Simulation summary

AlGaN2 (P3m1) | PBE0@PBE | theoretical VBM–CBM gap: 4.87 eV
monoclinic Cu2GeS3(010) slab, d_slab = 17.0 Å | B3LYP | theoretical VBM–CBM gap: 1.54 eV; vs lab value: bulk Cu2GeS3 (Cc): band gap = 1.65 eV (powder, 295 K, quantum-efficiency edge)
YLu2N3(010) slab (Immm), d_slab = 9.6 Å | DFT-PBE (remark: doubtful: the gap is so narrow that the bands may be crossed or inverted) | theoretical VBM–CBM gap: 0.11 eV
GaSc2AlB2N6 (Cm) | DFT-PBE | theoretical VBM–CBM gap: 2.72 eV
CoAgO2(11-20) slab (R-3m), d_slab = 5.7 Å | DFT (r2SCAN) | theoretical VBM–CBM gap: 0.51 eV
gray tin (Sn), (110) face, 9.4 Å layer with hydrogen surface passivation | rVV10 | theoretical VBM–CBM gap: 0.26 eV; vs lab value: bulk Sn (α, Fd-3m): band gap = 0.0 eV (300 K)
In2NP, (100)-oriented film, slab thickness of about 8 Å, surface indexed in the ordered cell | DFT (LDA) | theoretical VBM–CBM gap: 0.82 eV
B20 MnSi(001) slab, d_slab = 6.8 Å | RPBE | theoretical VBM–CBM gap: 0.00 eV; vs lab value: bulk MnSi (P213): band gap = 0 eV (a metal, no gap)
wurtzite GeC | GFN1-xTB (tight binding) | theoretical VBM–CBM gap: 2.98 eV
ilmenite SnCdO3(11-20) slab, d_slab = 11.0 Å | DFT-PBE | theoretical VBM–CBM gap: 1.10 eV; vs lab value: bulk SnCdO3 (ilmenite, R-3): band gap = 3.07 eV
Al3As2P (Cmc21) | r2SCAN+D3(BJ)-ATM | theoretical VBM–CBM gap: 2.17 eV
Pb3SnO4 (I4mm), 2D sheet, 1-layer | HSE06@PBE | theoretical VBM–CBM gap: 3.33 eV
Zn3CdO4 (Pm) | HSE06+D3(BJ) | theoretical VBM–CBM gap: 1.85 eV; vs lab value: Zn3CdO4 (alloy, P63mc): band gap = 2.46 eV (film, near-band-edge luminescence)
B1 BaO(001) slab, d_slab = 11.0 Å | SCAN | theoretical VBM–CBM gap: 2.47 eV; vs lab value: bulk BaO (Fm-3m): band gap = 4.2 eV (single crystal)
LiGaTe2, (11-20) film, about 11 Å thick (on the ordered crystal's own axes), with Se for the outermost Te | HSEsol | theoretical VBM–CBM gap: 1.43 eV
AlInPAs(11-20) slab (R3m), d_slab = 8.1 Å | HSE06@PBE | theoretical VBM–CBM gap: 1.93 eV
rock-salt PbTe (Fm-3m), (001) surface, 19.3 Å film | rev-vdW-DF2 | theoretical VBM–CBM gap: 0.94 eV; vs lab value: bulk PbTe (rock salt, Fm-3m): band gap = 0.19 eV (4 K, earlier experiment)
perovskite MgGeO3 (Pnma), (100) surface, 5.1 Å film | HSE06@PBE | theoretical VBM–CBM gap: 3.84 eV; vs lab value: bulk MgGeO3 (Pbca): optical gap = 5.68 eV (polycrystal, 295 K, diffuse reflectance)
SrCsBr3(001) slab (Pnma), d_slab = 8.1 Å | rSCAN | theoretical VBM–CBM gap: 4.79 eV
Sn2ZrHfSe8, 2D sheet | hybrid DFT (HSE06) (remark: doubtful: the step to a band edge, which was taken from another method's bands, may not hold here) | theoretical VBM–CBM gap: 0.00 eV
Sn2CuCoNb2 (P3m1) | DFT-PBEsol | theoretical VBM–CBM gap: 0.00 eV
ZnCd2S2Se(010) slab (Imm2), d_slab = 12.1 Å | HSE06@PBE | theoretical VBM–CBM gap: 2.40 eV
Pt2GeSi(100) slab (Pmma), d_slab = 9.8 Å | optB88-vdW | theoretical VBM–CBM gap: 0.00 eV
MgBe3O4 (P3m1), (11-20) surface, 5.7 Å film | HSE06@PBE | theoretical VBM–CBM gap: 5.75 eV